## Li2O (Fm-3m), +2.25% shear strain between [001] and [110]
HSE06 results
calculated band gap: 6.63 eV
experiment: unstrained Li2O (Fm-3m): band gap = 8.0 eV

## monoclinic NiCo3Rh2 (C2/m, no. 12), -1% uniaxial deformation along [001]
HSE12s results
calculated band gap: 0.00 eV

## W4TeSe7 (Cm)
HSE06 results
calculated band gap: 1.44 eV

## orthorhombic PtK2Se2 (Immm, no. 71)
HISS results
calculated band gap: 2.49 eV

## trigonal Zn2Cu2Ca3P4 (P-3m1, no. 164), uniaxially strained by -4.5% along [0001], zero transverse strain
HSE06 results
calculated band gap: 0.79 eV

## PbAt2 (P63mc), +2.4% uniaxial strain along [11-20], other dimensions held
HSE06 results
calculated band gap: 2.17 eV

## tetragonal VAgBaRbSe4 (I-4, no. 82)
r2SCAN results
calculated band gap: 0.00 eV

## BePb3S4 (C2/m)
HSE06 results
calculated band gap: 1.88 eV

## Pb2ZnI6 (P-31m)
HSE06+D3 results
calculated band gap: 2.94 eV

## orthorhombic Pd2Cr3 (Fmmm, no. 69)
PBEsol+SOC results
calculated band gap: 0.00 eV

## Sr4Sc4In3Ga (I4mm), -1% uniaxial strain along [110]
optB88-vdW results
calculated band gap: 0.00 eV

## rhombohedral SrRaBr4 (R-3m, no. 166), +3% (0001) biaxial strain, out-of-plane dimension fixed
M08-SO results
calculated band gap: 6.18 eV

## Th3P4-type Ti3N4
GW (G0W0 from r2SCAN) results
calculated band gap: 0.86 eV
experiment: Ti3N4 (phase not stated): optical gap = 0.93 eV

## HfTiRu2 (Fm-3m), +1.2% biaxial strain in the (001) plane
HSE06 results
calculated band gap: 0.00 eV

## orthorhombic Ba2Sr2AsBiO (Imm2, no. 44)
r2SCAN results
calculated band gap: 1.07 eV

## cubic SnIrTiLi (F-43m, no. 216)
B3PW91 results
calculated band gap: 2.15 eV

## rhombohedral KN3 (R-3m, no. 166)
DD-RSH-CAM results
calculated band gap: 8.05 eV

## rhombohedral Ti2Ge5C7 (R3m, no. 160), +1.2% (0001) biaxial strain
GFN1-xTB (tight binding) results
calculated band gap: 0.98 eV

## cubic CdInF3 (Pm-3m, no. 221)
GW (G0W0 from r2SCAN) results
calculated band gap: 5.51 eV

## rhombohedral ordered Sc0.6Al0.4N (R-3m, no. 166), +2% (0001) biaxial strain
evGW0@r2SCAN results
calculated band gap: 1.76 eV

## trigonal ordered Ba0.5Ca0.5AuAg (P-3m1, no. 164)
LDA (VWN) results
calculated band gap: 0.00 eV

## trigonal Ga3Sr3Ge2SbO14 (P321, no. 150)
r2SCAN+D3(BJ) results
calculated band gap: 3.98 eV

## trigonal MoZr5N6 (P-3m1, no. 164)
HISS results
calculated band gap: 0.00 eV

## orthorhombic HfCd2O4 (Cmmm, no. 65)
PBEsol results
calculated band gap: 1.32 eV